Calculated properties

## Al2GaPAs2 (P3m1), +0.75% equibiaxial strain in (0001)
CHGNet 0.3.0+D3(BJ) (machine-learned potential) results
volume per atom: 21.7 Å³/atom

## Ta2MoCo9 (R-3m)
PET-OMat-S (machine-learned potential) results
lowest ω_opt(Γ) (< 0 if imaginary): 103.1 cm^-1

## HfPbCSn (P3m1)
PBEsol results
near-Fermi-level density of states (DOS, window half-width ≈ 0.2 eV): 0.569 states/eV per atom

## AuCuSn2 (Pmma), +4.5% shear strain between [100] and [001]
PBE results
near-Fermi-level density of states (DOS, window half-width ≈ 0.2 eV): 0.354 states/eV per atom

## K2ClBr (C2/m)
r²SCAN results
volume per atom: 33.5 Å³/atom

## wurtzite AlSb (P63mc)
PBE results
remark: doubtful
⟨ε∞⟩: 11.76
orientationally averaged refractive index in the long-wavelength limit: 3.430
experiment: AlSb (F-43m): electronic permittivity = 10.2 (optical dielectric constant), refractive index = 3.14 (high-frequency optical limit)

## niobium disulfide, atomically thin sheet
PBE results
WF: 5.36 eV

## magnesium oxide (R-3m)
rigid-ion Morse (force field) results
volume per atom: 9.6 Å³/atom
experiment: MgO (Fm-3m): volume = 9.33 Å³/atom (298 K, diffraction)

## titanium orthosilicate (Cmmm), +2.4% strain applied along the [100] axis
PBE results
remark: doubtful
⟨ε∞⟩: 5.782

## ZnV2O6 (C2), at 20 GPa
PBEsol results
D_calc: 5.101 g/cm³
avg. NN distance rNN: 1.719 Å
minimum first-shell coordination distance d_min of Zn: 1.872 Å
longest Zn–X distance (X = first-shell neighbor): 2.131 Å
volume strain εV: -27.99 %
experiment: ZnV2O6 (C2) at ambient pressure: density = 4.38 g/cm³ (single crystal, X-ray density)

## Co6NbTa (P4/mmm), +2.4% strain applied along the [001] axis
PBE results
avg. transverse strain εT: -0.723 %

## CsCeO2 (P4/mmm)
r²SCAN results
remark: doubtful: the run may have ended in a false, metastable or unconverged electronic or spin state
near-Fermi-level density of states (DOS, window half-width ≈ 0.2 eV): 0.910 states/eV per atom
average band velocity magnitude at EF: 1.492 10⁵ m/s
spin polarization around the Fermi energy: 74.74 %
largest on-site spin moment: 0.336 Bohr magnetons

## TaNb3C3Si (P3m1)
LDA results
remark: doubtful: it includes the strain energy of another functional's geometry
E_f: -0.66 eV per atom

## Nb3V2CN4 (Immm)
PBE results
near-Fermi-level density of states (DOS, window half-width ≈ 0.2 eV): 0.509 states/eV per atom

## Fe4NiMgO8 (R3m)
SCAN results
largest on-site spin moment: 4.084 Bohr magnetons

## Pd4Pt (R-3m), uniaxial ε_[0001] = +2%, ε⊥ = 0
PET-OMat-S (machine-learned potential) results
elastic strain energy: 4.690 meV/atom
σ (uniaxial, tension positive): 4.757 GPa